Q: What does PBE give for monoclinic MnMgSiO<sub>4</sub> (Pc, #7)?
A: The density is 3.03 g/cm³, the energy above competing phases is 77 meV/atom and the cohesive energy is 5.53 eV/atom.

Task: estimate the r2SCAN+U result for orthorhombic Fe<sub>3</sub>O<sub>4</sub> (Cmc2<sub>1</sub>, #36).
Answer: energy of formation -1.6 eV/atom
Experimentally, Fe3O4 (cubic, Fd-3m) has a formation enthalpy of -1117 kJ/mol (293 K).

Q: What does r²SCAN give for cubic SnGd<sub>3</sub>B (Pm-3m, #221)?
A: The largest atomic moment is 7.03 μB, the magnetisation is 0.00 T, the size of the spin polarisation at Fermi level is 0.0 % and the lead of parallel spins over the best other order is -12 meV per magnetic atom.

Task: estimate the r2SCAN+rVV10 result for Ruddlesden-Popper HfSr<sub>2</sub>O<sub>4</sub>.
Answer: density 6.57 g/cm³, energy above competing phases 29 meV/atom and cohesive energy 6.63 eV/atom

Task: estimate the r²SCAN result for hexagonal Al<sub>3</sub>Ti<sub>5</sub>Zr (P-6m2, #187) (remark: the magnetic order is undecided).
Answer: largest atomic moment 0.27 μB, magnetisation 0.00 T, size of the spin polarisation at Fermi level 0.0 % and lead of parallel spins over the best other order -1 meV per magnetic atom

Task: estimate the r2SCAN+rVV10 result for Eu2SiO3S (C2/m).
Answer: largest atomic moment 6.75 μB, magnetisation 1.50 T and lead of parallel spins over the best other order 4 meV per magnetic atom

Task: estimate the r2SCAN+rVV10 result for brucite (MgO<sub>2</sub>H<sub>2</sub>).
Answer: bulk modulus 61 GPa
In experiments on it, the bulk modulus is 42 GPa (quasi-hydrostatic compression).

Task: estimate the r2SCAN+U result for cubic CrLiO<sub>2</sub> (Fd-3m, #227).
Answer: calculated least direct gap 3.43 eV

Q: What does r²SCAN give for orthorhombic BaBr<sub>2</sub>O<sub>6</sub> (Fdd2, #43)?
A: The density is 4.00 g/cm³, the energy above competing phases is 131 meV/atom and the cohesive energy is 3.15 eV/atom.

Task: estimate the r²SCAN result for tetragonal Ni<sub>9</sub>Si<sub>4</sub>B<sub>2</sub> (I-42m, #121).
Answer: net moment 0.0 μB/atom

Q: What does r2SCAN+U give for Fe2Cr2O5F3 (Amm2)?
A: The density is 4.67 g/cm³, the energy above competing phases is 78 meV/atom and the states at Fermi level is 0.13 per eV per atom.

Task: estimate the HSE06 result for orthorhombic FeMgH<sub>4</sub> (Cmcm, #63).
Answer: calculated band gap 3.1 eV

Task: estimate the PBE result for Nb5VSn2 (P-4m2).
Answer: net moment 0.1 μB/atom

Task: estimate the r²SCAN result for tetragonal UPSe (P4/nmm, #129).
Answer: density 8.85 g/cm³, energy above competing phases -36 meV/atom, cohesive energy 5.10 eV/atom and states at Fermi level 0.63 per eV per atom

Task: estimate the PBE result for monoclinic NiLu<sub>4</sub> (P2<sub>1</sub>/c, #14).
Answer: energy of formation -0.2 eV/atom

Task: estimate the HSE06 result for tetragonal Ti<sub>2</sub>Li<sub>2</sub>O<sub>5</sub> (P4/nmm, #129).
Answer: calculated least direct gap 5.19 eV, density 3.13 g/cm³ and energy above competing phases 34 meV/atom
Experimentally, Ti2Li2O5 (cubic) has a density of 3.5 g/cm³.

Task: estimate the PBE result for orthorhombic BeNiTmB (P2<sub>1</sub>2<sub>1</sub>2<sub>1</sub>, #19).
Answer: density 8.35 g/cm³, energy above competing phases 146 meV/atom and states at Fermi level 0.22 per eV per atom

Q: What does r2SCAN+rVV10 give for hexagonal FeSrOSe (P6<sub>3</sub>mc, #186)?
A: The largest atomic moment is 2.94 μB, the magnetisation is 0.00 T and the lead of parallel spins over the best other order is -43 meV per magnetic atom.

Q: What does r²SCAN give for monoclinic CuCeSe<sub>2</sub> (P2<sub>1</sub>/c, #14)?
A: The energy of formation is -1.5 eV/atom.

Q: What does r2SCAN+D4 give for SbSBr3Cl6 (R-3m)?
A: The energy of formation is -0.5 eV/atom.

Task: estimate the PBEsol against the same structure result for hexagonal SnAuTb (P6<sub>3</sub>mc, #186) (compare: structure).
Answer: energy in PBEsol above the lower structure in its try's report 24 meV per atom

Task: estimate the r²SCAN result for orthorhombic Gd<sub>2</sub>KCl<sub>4</sub>F<sub>3</sub> (Cmmm, #65).
Answer: net moment 1.4 μB/atom

Q: What does r²SCAN give for monoclinic HoCs<sub>3</sub>O<sub>3</sub> (C2/m, #12)?
A: The volume is 27 Å³/atom.

Task: estimate the a learned potential, which relaxed it where DFT didn't result for tetragonal BaC<sub>2</sub>N<sub>2</sub> (P4<sub>2</sub>/nmc, #137).
Answer: volume, as a learned potential alone relaxes it 21.11 Å³ per atom, formation energy, as a learned potential alone relaxes it -0.447 eV per atom and energy above rivals, as a learned potential alone relaxes it 248 meV per atom

Q: What does r²SCAN give for SrMg3TiN4 (Cm)?
A: The energy of formation is -1.2 eV/atom.

Q: What does r2SCAN+rVV10 give for ZrI2 (R3m)?
A: The density is 6.18 g/cm³, the energy above competing phases is 24 meV/atom and the cohesive energy is 3.99 eV/atom.

Q: What does r²SCAN give for orthorhombic MoVHf (Imma, #74)?
A: The shear modulus is 53 GPa and the Young's modulus is 144 GPa.

Task: estimate the r2SCAN+rVV10 result for orthorhombic BiRa<sub>3</sub>O<sub>3</sub>Br<sub>3</sub> (Pnma, #62).
Answer: volume 29 Å³/atom

Q: What does an optimally tuned hybrid (PBE-based) give for double perovskite NbLuBa<sub>2</sub>O<sub>6</sub>?
A: The tuned share of exact exchange at short range is 23.7 % and the spread of the Wannier function that it's tuned on is 1.48 Å².

Q: What does HSE06 give for GdTaO4 (P2/c)?
A: The calculated least direct gap is 6.08 eV.

Q: What does r2SCAN+rVV10 give for orthorhombic AsPO<sub>4</sub> (Pnma, #62)?
A: The volume is 12 Å³/atom.
Measurements on AsPO4 (Pnma) find a volume of 12.71 Å³/atom (diffraction).

Q: What does r²SCAN give for orthorhombic CuLiO<sub>2</sub> (Pmmn, #59)?
A: The density is 5.01 g/cm³, the energy above competing phases is 52 meV/atom and the cohesive energy is 4.02 eV/atom.